DFT results

Compound; Space group; System; Functional; Result; measured
HfSi5N8; Pm; -; GGA-PBEsol; harmonic mean of the directional hole effective masses 1.179 m₀; -
BN (boron nitride); -; freestanding sheet; GGA-PBEsol; m_e* 0.93 m₀; -
tetragonal ordered Hf₀.₅Zr₀.₅O₂; P4̄m2; at p = 6 GPa; GGA-PBEsol; lowest zone-center optical phonon frequency (negative if imaginary) 119.4 1/cm; -
orthorhombic Nb₂TiHf₂N₅; Immm; -; SevenNet-0 (machine-learned potential); V/N 11.1 Å^3/atom; -
TiN (titanium nitride); -; -; BLYP; V/N 9.9 Å^3/atom; volume = 9.49 Å³/atom (diffraction)
cubic BiZrCaKO₆; F4̄3m; -; GGA-PBEsol; ΔH_f -2.24 eV/atom; -
cubic zirconia; -; -; GGA-PBEsol; ΔH_f -3.57 eV/atom; ZrO2 (monoclinic, P21/c): formation enthalpy = -3.8 eV/atom (298 K)
zinc-blende Sn₀.₅Ge₀.₅; -; -; SevenNet-l3i5 (machine-learned potential); V/N 28.9 Å^3/atom; -
Ti3VSi4; Pm; at 10 GPa; GGA-PBE; V/N 13.7 Å^3/atom; -
wurtzite boron arsenide; P6₃mc; -; GW (G0W0 from PBEsol); calculated band gap 1.69 eV; BAs (zincblende, F-43m): band gap = 1.82 eV
rock-salt hafnium nitride; -; -; LAK; V/N 11.8 Å^3/atom; volume = 11.53 Å³/atom (diffraction)
cubic perovskite BaMoO3; Pm-3m; +2% biaxial strain in the (110) plane, other dimensions held; GGA-PBEsol; "average distance from each atom to its closest neighbor 2.194 Å; minimum distance from O to its nearest neighbors 2.028 Å; longest O–X distance (X = first-shell neighbor) 2.048 Å"; -